| Crystal | Space group | Method | Mean atomic volume [Å³/atom] | lab value |
|---|---|---|---|---|
| K2HgBr2Cl2 | C2/m | DFT (r2SCAN) | 31.7 | - |
| CdAlBiS | R3m | DFT (LDA) | 27.1 | - |
| niobium nitride (NbN) | Pm-3m | hybrid DFT (HSE06) | 12.5 | NbN (Fm-3m): volume = 10.47 Å³/atom (diffraction) |
| Ag2ZnSiS3Se | Cm | DFT (LDA) | 20.3 | - |